We ran r2SCAN+D3(BJ) on hydrogen bromide phase III in #36 (+1.2% biaxial strain in the (001) plane) (remark: doubtful) and found that its lattice constant a is 6.274 Å and its lattice constant c is 5.357 Å. When HBr (Cmc21) is measured, a = 6.12, b = 5.44, c = 5.614 Å (diffraction, on the paper's own axes).
We ran HSE06 on Na5AgAs2S8 in #6 and found that its calculated band gap is 2.9 eV.
We ran LDA on Fe2NiB2 in #127 (remark: doubtful) and found that its elastic constant C44 is 217.3 GPa, its magnetocrystalline anisotropy (positive for an easy axis) is 0.050 meV/atom, its magnetocrystalline anisotropy per volume (positive for an easy axis) is 1.017 MJ/m³, its orbital moment of the most magnetic element is 0.008 μB, its Poisson's ratio (Hill average) is 0.311 and its longitudinal speed of sound in a polycrystal is 7.937 km/s.
We ran EV93 on Ti6NbAl5 in #10 (at 16 GPa) and found that its calculated band gap is 0.0 eV.
We ran optB88-vdW on Mg4IrPdIn2 in #187 and found that its volume is 20 Å³/atom.
We ran PET-OMat-S (machine-learned potential) on Ba2Ga7Sn in #115 and found that its formation energy is -0.4 eV/atom.
When NaLiNb2S4 in #164 is calculated with PBEsol, the elastic Debye temperature is 472.3 K.
When Sc2TiPd in #123 (on the lattice of Sc2ZrPd) is calculated with PBEsol, the shear modulus (Hill average) is 36.62 GPa, the Young's modulus (Hill average) is 93.69 GPa, the elastic constant C11 is 127.7 GPa, the elastic constant C12 is 42.24 GPa, the elastic constant C13 is 54.52 GPa and the elastic constant C33 is 86.05 GPa.
We ran r2SCAN on vacancy-ordered double perovskite cesium hafnium bromide and found that its static dielectric constant is 6.
We ran evGW0@r2SCAN on LiAg2PSe4 in I-4 (on the lattice of LiAg2SbSe4) and found that its calculated smallest direct gap is 2.262 eV.
When ScPt2Zn in P4/mmm is calculated with sX-LDA, the density of states within about 0.2 eV of the Fermi level is 0.222 states/eV per atom.
When ZrIrSi in #11 is calculated with PET-OMAD-S (machine-learned potential), the energy relative to the P-62m structure is -12.42 meV/atom.
We ran SevenNet-0 (machine-learned potential) on Nb7Rh6 in #166 and found that its formation energy is -0.3 eV/atom.
We ran MACE-MPA-0+D3(BJ) (machine-learned potential) on Mg2Cu3SbO6 in #167 (-1.6% biaxial strain in the (10-10) plane) and found that its energy relative to the unstrained cell is 5.605 meV/atom and its mean in-plane stress, positive in tension is -4.780 GPa.
We ran PBEsol on Ga3Cu3SeS5 in P31m and found that its volume is 17 Å³/atom.
We ran GAM on Hf3ScAs2 in #115 and found that its volume is 19 Å³/atom.
We ran HSE06 on Pt2PdMn3 in #156 (spins ferromagnetic) and found that its density of states within about 0.4 eV of the Fermi level is 0.408 states/eV per atom, its spin polarisation near the Fermi level is -32.19 % and its largest spin moment on one atom is 4.370 μB.
When Pt2Al in #62 (-2.4% biaxial strain in the (010) plane) is calculated with r2SCAN, the volume is 14 Å³/atom.
When CaYAu2Sn2 in #164 (on the lattice of CaYCu2Sn2) is calculated with rev-vdW-DF2, the calculated band gap is 0.0 eV.
When LaYPt4Ni6 in Immm (spins ferromagnetic) is calculated with r2SCAN, the density of states within about 0.4 eV of the Fermi level is 0.781 states/eV per atom, the spin polarisation near the Fermi level is -44.54 % and the largest spin moment on one atom is 0.638 μB.
We ran HSE06 on Ba2SnTe3 in #15 (-0.75% biaxial strain in the (001) plane) and found that its lattice constant a is 15.19 Å, its lattice constant b is 6.902 Å, its lattice constant c is 9.714 Å, its density is 5.337 g/cm³, its mean distance to the nearest neighbour is 3.236 Å and its shortest distance from Ba to its first shell of neighbours is 3.450 Å.
When TaNi5 in #189 is calculated with RPA@r2SCAN, the formation energy is -0.2 eV/atom.
We ran PBEsol on lithium tetrachlorogallate in #82 and found that its bulk modulus is 5 GPa.
We ran SCAN+rVV10 on La2Ir3NiP4 in P-4m2 (+3.6% shear strain between [110] and [001]) (remark: doubtful: the cells may differ in a second way, such as a distortion that only some of them made, so their differences needn't come from the stated change) and found that its density of states within about 0.2 eV of the Fermi level is 0.541 states/eV per atom.